Computed values

crystal & symmetry & method & remark & result & lab value \\
\hline
FePd$_{6}$Au & P4/mmm & r²SCAN & - & site magnetic moment (max.) 3.56 μ_B; magnetisation μ$_{0M}$ 0.52 T; Fermi-level spin polarization magnitude 58 %; energetic preference for ferromagnetism over the lowest-lying alternative ordering 25 meV per magnetic atom & - \\
CaCo$_{4}$(TeO$_{3}$)$_{4}$Cl$_{2}$ & C2/c & r2SCAN+U+rVV10 & - & site magnetic moment (max.) 2.59 μ_B; magnetisation μ$_{0M}$ 0.00 T; energetic preference for ferromagnetism over the lowest-lying alternative ordering -4 meV per magnetic atom & - \\
Ti$_{4}$CoBi$_{2}$ & I4/mcm & r²SCAN & the magnetic order is undecided & site magnetic moment (max.) 0.40 μ_B; magnetisation μ$_{0M}$ 0.00 T; Fermi-level spin polarization magnitude 0.00 %; energetic preference for ferromagnetism over the lowest-lying alternative ordering -4 meV per magnetic atom & - \\
ZrTi$_{2}$Ge & P4$_{2}$/n & r²SCAN & - & site magnetic moment (max.) 0.79 μ_B; magnetisation μ$_{0M}$ 0.00 T; Fermi-level spin polarization magnitude 0.00 %; energetic preference for ferromagnetism over the lowest-lying alternative ordering -45 meV per magnetic atom & - \\
CuZnCr$_{4}$Se$_{8}$ & F-43m & r²SCAN & - & site magnetic moment (max.) 2.90 μ_B; magnetisation μ$_{0M}$ 0.45 T; Fermi-level spin polarization magnitude 69 %; energetic preference for ferromagnetism over the lowest-lying alternative ordering 21 meV per magnetic atom & Cu0.5Zn0.5Cr2Se4 (alloy, Fd-3m): ordered moment 2.49 μB (for Cr, low-temperature neutron diffraction) \\
Ca4NiCo3Si8O24 & P1 & r²SCAN & - & site magnetic moment (max.) 2.59 μ_B; magnetisation μ$_{0M}$ 0.00 T; energetic preference for ferromagnetism over the lowest-lying alternative ordering -3 meV per magnetic atom & - \\
V$_{8}$Cr & I4/mmm & r²SCAN & - & site magnetic moment (max.) 0.82 μ_B; magnetisation μ$_{0M}$ 0.00 T; Fermi-level spin polarization magnitude 0.00 %; energetic preference for ferromagnetism over the lowest-lying alternative ordering -9 meV per magnetic atom & - \\
KCo$_{2}$Se$_{3}$ & P2$_{1}$/m & r²SCAN & - & site magnetic moment (max.) 2.14 μ_B; magnetisation μ$_{0M}$ 0.00 T; energetic preference for ferromagnetism over the lowest-lying alternative ordering -36 meV per magnetic atom & - \\
NiCrTiS$_{4}$ & Cm & r2SCANh & - & site magnetic moment (max.) 2.79 μ_B; magnetisation μ$_{0M}$ 0.00 T; energetic preference for ferromagnetism over the lowest-lying alternative ordering -10 meV per magnetic atom & - \\
Na$_{2}$Cu$_{2}$Si$_{4}$O$_{11}$·2H$_{2}$O & P-1 & r2SCAN+rVV10 & - & site magnetic moment (max.) 0.71 μ_B; magnetisation μ$_{0M}$ 0.00 T; energetic preference for ferromagnetism over the lowest-lying alternative ordering -13 meV per magnetic atom & - \\
CaCu$_{3}$Sn$_{4}$O$_{12}$ & Im-3 & r2SCAN+U+rVV10 & - & site magnetic moment (max.) 0.70 μ_B; magnetisation μ$_{0M}$ 0.16 T; energetic preference for ferromagnetism over the lowest-lying alternative ordering 1 meV per magnetic atom & - \\
ReMnRh$_{6}$ & P4/mmm & r²SCAN & - & site magnetic moment (max.) 3.87 μ_B; magnetisation μ$_{0M}$ 0.00 T; Fermi-level spin polarization magnitude 0.00 %; energetic preference for ferromagnetism over the lowest-lying alternative ordering -11 meV per magnetic atom & - \\
Sc$_{6}$Ni$_{2}$Si & P-62m & r²SCAN & the magnetic order is undecided & site magnetic moment (max.) 0.11 μ_B; magnetisation μ$_{0M}$ 0.09 T; Fermi-level spin polarization magnitude 7 %; energetic preference for ferromagnetism over the lowest-lying alternative ordering 3 meV per magnetic atom & - \\
γ-iron(II) orthosilicate & - & HSE & - & site magnetic moment (max.) 3.50 μ_B; magnetisation μ$_{0M}$ 0.00 T; energetic preference for ferromagnetism over the lowest-lying alternative ordering -6 meV per magnetic atom & Fe2SiO4 (olivine, Pnma): ordered moment 4.27 μB (for Fe, 40 K, neutron powder diffraction) \\
BaCu3O4 & Cmmm & r²SCAN & the magnetic order is undecided & site magnetic moment (max.) 0.56 μ_B; magnetisation μ$_{0M}$ 0.10 T & - \\
Ni2Te3O8 & C2/c & r2SCAN+U+rVV10 & - & site magnetic moment (max.) 1.69 μ_B; magnetisation μ$_{0M}$ 0.00 T; energetic preference for ferromagnetism over the lowest-lying alternative ordering -8 meV per magnetic atom & - \\
Nb$_{2}$CoB$_{2}$ & Immm & r²SCAN & - & site magnetic moment (max.) 0.81 μ_B; magnetisation μ$_{0M}$ 0.00 T; Fermi-level spin polarization magnitude 0.00 %; energetic preference for ferromagnetism over the lowest-lying alternative ordering -20 meV per magnetic atom & - \\
Ti$_{2}$V$_{4}$O$_{9}$ & P-1 & r2SCAN+U & - & site magnetic moment (max.) 1.84 μ_B; magnetisation μ$_{0M}$ 0.00 T; energetic preference for ferromagnetism over the lowest-lying alternative ordering -47 meV per magnetic atom & - \\
Mn6SbO12 & P-1 & HSE & - & site magnetic moment (max.) 3.33 μ_B; magnetisation μ$_{0M}$ 1.37 T; energetic preference for ferromagnetism over the lowest-lying alternative ordering 6 meV per magnetic atom & - \\
weberite-type Gd$_{3}$NbO$_{7}$ & Cmcm & r²SCAN & the magnetic order is undecided & site magnetic moment (max.) 6.87 μ_B; magnetisation μ$_{0M}$ 0.00 T; energetic preference for ferromagnetism over the lowest-lying alternative ordering -3 meV per magnetic atom & - \\
Fe$_{3}$Ni$_{8}$ & C2/m & r²SCAN & - & site magnetic moment (max.) 3.12 μ_B; magnetisation μ$_{0M}$ 1.41 T; Fermi-level spin polarization magnitude 66 %; energetic preference for ferromagnetism over the lowest-lying alternative ordering 39 meV per magnetic atom & - \\
C15 TaCo$_{2}$ & - & r²SCAN & - & site magnetic moment (max.) 1.52 μ_B; magnetisation μ$_{0M}$ 0.95 T; Fermi-level spin polarization magnitude 28 %; energetic preference for ferromagnetism over the lowest-lying alternative ordering 35 meV per magnetic atom & - \\
CuMnVO$_{4}$ & Cmcm & r2SCAN+U & - & site magnetic moment (max.) 4.20 μ_B; magnetisation μ$_{0M}$ 0.00 T; energetic preference for ferromagnetism over the lowest-lying alternative ordering -7 meV per magnetic atom & - \\
HfWO$_{4}$ & P2/c & r²SCAN & - & site magnetic moment (max.) 0.76 μ_B; magnetisation μ$_{0M}$ 0.00 T; energetic preference for ferromagnetism over the lowest-lying alternative ordering -30 meV per magnetic atom & - \\
half-Heusler MnNiSb & F-43m & r²SCAN & - & site magnetic moment (max.) 3.89 μ_B; magnetisation μ$_{0M}$ 0.93 T; Fermi-level spin polarization magnitude 55 %; energetic preference for ferromagnetism over the lowest-lying alternative ordering 161.4 meV per magnetic atom & ordered moment 3.79 μB (for Mn, at 15 K, by polarised neutron scattering), saturation magnetisation 0.842 T (C1_b half-Heusler) \\
VSi$_{2}$O$_{6}$ & C2/c & r2SCAN+U & the magnetic order is undecided & site magnetic moment (max.) 0.79 μ_B; magnetisation μ$_{0M}$ 0.11 T; energetic preference for ferromagnetism over the lowest-lying alternative ordering 0.0 meV per magnetic atom & - \\
MnFeB$_{3}$ & Cmcm & r²SCAN & - & site magnetic moment (max.) 2.81 μ_B; magnetisation μ$_{0M}$ 1.51 T; Fermi-level spin polarization magnitude 29 %; energetic preference for ferromagnetism over the lowest-lying alternative ordering 26 meV per magnetic atom & - \\
In$_{3}$VO$_{6}$ & R3 & r2SCAN+U & - & site magnetic moment (max.) 1.56 μ_B; magnetisation μ$_{0M}$ 0.00 T; energetic preference for ferromagnetism over the lowest-lying alternative ordering -2 meV per magnetic atom & - \\
CaMn$_{2}$Ge$_{2}$ & I4/mmm & r²SCAN & - & site magnetic moment (max.) 3.68 μ_B; magnetisation μ$_{0M}$ 0.00 T; Fermi-level spin polarization magnitude 0.00 %; energetic preference for ferromagnetism over the lowest-lying alternative ordering -185.4 meV per magnetic atom & ordered moment 2.67 μB (for Mn, 2 K, neutron powder diffraction) \\
MgNiAs$_{2}$O$_{6}$ & P1 & r2SCAN+U & - & site magnetic moment (max.) 1.71 μ_B; magnetisation μ$_{0M}$ 0.00 T; energetic preference for ferromagnetism over the lowest-lying alternative ordering -2 meV per magnetic atom & - \\
Li4Ni3Sn3Sb2O16 & Cm & r2SCAN+U & - & site magnetic moment (max.) 1.68 μ_B; magnetisation μ$_{0M}$ 0.00 T; energetic preference for ferromagnetism over the lowest-lying alternative ordering -4 meV per magnetic atom & - \\
Hf$_{2}$Be$_{3}$ & Cmcm & r²SCAN & the magnetic order is undecided & site magnetic moment (max.) 0.16 μ_B; magnetisation μ$_{0M}$ 0.07 T; Fermi-level spin polarization magnitude 8 %; energetic preference for ferromagnetism over the lowest-lying alternative ordering 0.0 meV per magnetic atom & - \\